Computed values

compound	symmetry	system	theory	remark	cell volume per atom [A^3/atom]	measured
BaLiBi	P63/mmc	-	MACE-MPA-0 (machine-learned potential)	-	33.4	-
monoclinic Cd<sub>2</sub>Pb<sub>8</sub>SeS<sub>5</sub>Te<sub>4</sub>	Cm	-	r2SCAN	-	28.8	-
orthorhombic NiCo<sub>2</sub>Zr<sub>2</sub>	Immm	biaxial ε<sub>∥</sub> = +0.8%, (001) plane	PBEsol	-	14.7	-
tetragonal RuSrBa<sub>2</sub>Se<sub>6</sub>	I4/m	-	MACE-MPA-0 (machine-learned potential)	-	29.5	-
orthorhombic Sn<sub>4</sub>PdRhBa<sub>2</sub>	Amm2	at 3 gigapascals	r2SCAN	-	26.0	-
monoclinic PbGaZn<sub>4</sub>Ag<sub>2</sub>Ba<sub>2</sub>	C2	-	SOGGA	-	22.8	-
CsRbMgCrH6	P3m1	no spin	r2SCAN	-	16.8	-
LaP	Pm-3m	-	MACE-MPA-0 (machine-learned potential)	-	24.3	LaP (Fm-3m): volume = 27.18 Å³/atom (diffraction)
CaCuO2	Cmmm	-3% biaxial strain in the (010) plane	HSE06	-	11.2	-
monoclinic Sr<sub>3</sub>TeS<sub>6</sub>	C2/m	-	PBEsol	-	26.1	-
PbTe	I4/mmm	-	rVV10	-	37.3	PbTe (Fm-3m): volume = 29.18 Å³/atom (diffraction)
monoclinic Cd<sub>3</sub>MgSr<sub>2</sub>	Cm	-	LDA	-	26.8	-
orthorhombic Au<sub>2</sub>CsBr<sub>3</sub>	Cmcm	-	PBEsol	-	32.0	-
Ag2Al3	P-3m1	-	r2SCAN+D3(BJ)+SOC	-	17.3	-
tetragonal ZnAgCaSi<sub>2</sub>	I-4m2	-	HISS	-	18.5	-
cubic NiIrTi<sub>6</sub>	Pm-3	-	PBEsol	-	14.8	-
tetragonal Ga<sub>2</sub>Al	I4/mmm	-	PET-OMat-S (machine-learned potential)	-	18.2	-
cubic YPb<sub>2</sub>SbO<sub>6</sub>	Fm-3m	-	r2SCAN	-	14.5	YPb2SbO6 (C2/c): volume = 14.33 Å³/atom (300 K, diffraction)
tetragonal IrHfSb	P4/nmm	-	optPBE-vdW	-	22.7	-
tetragonal In<sub>5</sub>ReLa	P4/mmm	-	MACE-MPA-0 (machine-learned potential)	-	25.2	-
Gd2BiO2	I4/mmm	-	r2SCAN	-	20.8	-
rhombohedral GaCo<sub>3</sub>Mn<sub>2</sub>S<sub>8</sub>	R-3m	-	PBEsol	not the ground state	15.8	-
Co9ZnGa2	P4/mmm	at 8 GPa	PET-OMat-S (machine-learned potential)	-	11.1	-
NiSi2P3	Cm	-	SCAN	-	17.1	-
monoclinic Al<sub>2</sub>GaP<sub>3</sub>	Cc	uniaxial [100] strain of -2%	SevenNet-0 (machine-learned potential)	-	20.7	-
trigonal Pt<sub>4</sub>ZrS<sub>4</sub>Se<sub>6</sub>	P3m1	-	rev-vdW-DF2	-	20.6	-
monoclinic HfBaSb<sub>2</sub>O<sub>8</sub>	C2/m	biaxial ε<sub>∥</sub> = -0.75%, (001) plane	MACE-MPA-0+D3(BJ) (machine-learned potential)	-	17.1	-
trigonal In<sub>4</sub>P	P-3m1	-	PBEsol	-	24.3	-
In2Au2Sn3	I4/mmm	-	PBEsol	-	23.0	-
monoclinic LiH<sub>3</sub>NI	P2<sub>1</sub>	-	rev-vdW-DF2	-	15.9	-
tetragonal Cu<sub>2</sub>SrO<sub>2</sub>	I4<sub>1</sub>/amd	biaxial ε<sub>∥</sub> = +0.5%, (110) plane	rigid-ion Morse (force field)	doubtful: it relaxed to a cell whose proportions differ from the given one's by over 8%	13.7	-
hexagonal Ni<sub>5</sub>Eu	P6/mmm	-	PBEsol	-	13.3	volume = 13.71 Å³/atom (diffraction)